Task: estimate the AM05 result for pyrite-type magnesium peroxide (remark: without LO-TO splitting).
Answer: highest Γ-point phonon frequency 914 1/cm

Q: What does r2SCAN give for SnPbY2O6 [R-3, No. 148] (remark: without LO-TO splitting)?
A: The highest Γ-point phonon frequency is 641 1/cm.

Q: What does PET-MAD-S 1.6 (machine-learned potential) give for Cs2MgCdBr6 [Fm-3m] (remark: without LO-TO splitting)?
A: The highest Γ-point phonon frequency is 215 1/cm.

Q: What does r2SCAN give for CsNa2BiBr6 [R3] (+1.2% biaxial strain in the (0001) plane) (remark: without LO-TO splitting)?
A: The highest Γ-point phonon frequency is 166 1/cm.

Task: estimate the r2SCAN result for Al2InYN4 [I-4, No. 82] (remark: without LO-TO splitting).
Answer: highest Γ-point phonon frequency 692 1/cm

Q: What does r2SCAN give for full-Heusler GaCo2Fe (+0.8% biaxial strain in the (001) plane) (remark: without LO-TO splitting)?
A: The highest Γ-point phonon frequency is 264 1/cm.

Q: What does vdW-DF3-opt2 give for Cs2NaAuO [P4/mmm] (remark: doubtful; without LO-TO splitting)?
A: The highest Γ-point phonon frequency is 424 1/cm.

Task: estimate the PET-OMAD-S (machine-learned potential) result for CuPt [Pmmn, No. 59] (remark: without LO-TO splitting).
Answer: highest Γ-point phonon frequency 212 1/cm

Task: estimate the SevenNet-0 (machine-learned potential) result for Ag3Sc2 [I4/mmm, No. 139] (remark: without LO-TO splitting).
Answer: highest Γ-point phonon frequency 207 1/cm

Q: What does r2SCAN give for orthorhombic ZnSiN2 [Pna21] (+1% biaxial strain in the (001) plane, other dimensions held) (remark: without LO-TO splitting)?
A: The highest Γ-point phonon frequency is 931 1/cm.

Q: What does r2SCAN give for BSiPN4 [R3, No. 146] (+4.5% biaxial strain in the (10-10) plane) (remark: without LO-TO splitting)?
A: The highest Γ-point phonon frequency is 1216 1/cm.

Task: estimate the AM05 result for AgAlTi2 [P4/mmm, No. 123] (remark: without LO-TO splitting).
Answer: highest Γ-point phonon frequency 323 1/cm

Q: What does PET-OMAD-S (machine-learned potential) give for ZrGaSi2 [I4/mmm] (remark: without LO-TO splitting)?
A: The highest Γ-point phonon frequency is 276 1/cm.

Task: estimate the LDA result for AgCuB2S4 [I-4, No. 82] (remark: without LO-TO splitting).
Answer: highest Γ-point phonon frequency 664 1/cm

Task: estimate the rVV10 result for GaInS2Se [Cmc21, No. 36] (-2.25% uniaxial strain along [010], other dimensions held) (remark: without LO-TO splitting).
Answer: highest Γ-point phonon frequency 356 1/cm

Q: What does r2SCAN give for HgZn3SeTe3 [R3m] (at 2 GPa) (remark: without LO-TO splitting)?
A: The highest Γ-point phonon frequency is 226 1/cm.

Task: estimate the rVV10 result for TaHf2S3Te3 [P3m1, No. 156] (remark: without LO-TO splitting).
Answer: highest Γ-point phonon frequency 303 1/cm

Task: estimate the PBEsol result for HfNb2O4 [I41/amd] (remark: without LO-TO splitting).
Answer: highest Γ-point phonon frequency 671 1/cm

Task: estimate the PET-OMAD-S (machine-learned potential) result for HgAg2SiS4 [I-42m] (remark: without LO-TO splitting).
Answer: highest Γ-point phonon frequency 495 1/cm

Q: What does PBEsol give for NbPd2Al [P4/mmm] (remark: without LO-TO splitting)?
A: The highest Γ-point phonon frequency is 314 1/cm.

Task: estimate the rVV10 result for VS2 [P63mc] (remark: without LO-TO splitting).
Answer: highest Γ-point phonon frequency 413 1/cm
When VS2 (P-3m1) is measured, the highest zone-centre phonon is 390 cm⁻¹ (powder, 5 K, far-infrared absorption in a CsI pellet).

Q: What does PBEsol give for La2Hf2O7 [C2/m] (remark: without LO-TO splitting)?
A: The highest Γ-point phonon frequency is 789 1/cm.
Experimentally, La2Hf2O7 (pyrochlore, Fd-3m) has a highest zone-centre phonon of 755 cm⁻¹ (powder, highest Raman-active mode, F2g, Raman spectroscopy).

Q: What does PBEsol give for Y2O [P63mc, No. 186] (remark: without LO-TO splitting)?
A: The highest Γ-point phonon frequency is 332 1/cm.

Q: What does r2SCAN give for Al5As2Sb3 [R3m, No. 160] (on the lattice of Ga5As2Sb3) (remark: without LO-TO splitting)?
A: The highest Γ-point phonon frequency is 375 1/cm.

Q: What does SevenNet-0 (machine-learned potential) give for In2Pt3Te2 [R-3m, No. 166] (remark: without LO-TO splitting)?
A: The highest Γ-point phonon frequency is 186 1/cm.

Task: estimate the LDA result for Pd2PtZr [P4/mmm, No. 123] (remark: without LO-TO splitting).
Answer: highest Γ-point phonon frequency 203 1/cm

Task: estimate the PBEsol result for PbSi4C2Ge3 [Imm2, No. 44] (remark: without LO-TO splitting).
Answer: highest Γ-point phonon frequency 845 1/cm

Q: What does PBEsol give for Zn2MgS3 [Cmc21, No. 36] (remark: without LO-TO splitting)?
A: The highest Γ-point phonon frequency is 349 1/cm.

Q: What does HSE06 give for Sn2CaS3 [P-3m1, No. 164] (remark: without LO-TO splitting)?
A: The highest Γ-point phonon frequency is 263 1/cm.

Q: What does MACE-MPA-0 (machine-learned potential) give for ZrCdN2 [R-3m, No. 166] (remark: without LO-TO splitting)?
A: The highest Γ-point phonon frequency is 563 1/cm.

Q: What does SevenNet-0 (machine-learned potential) give for CoIrMnSi [F-43m, No. 216] (at 12 GPa) (remark: without LO-TO splitting)?
A: The highest Γ-point phonon frequency is 299 1/cm.

Task: estimate the r2SCAN+D4 result for InLiMg2S4 [I-42m, No. 121] (remark: without LO-TO splitting).
Answer: highest Γ-point phonon frequency 376 1/cm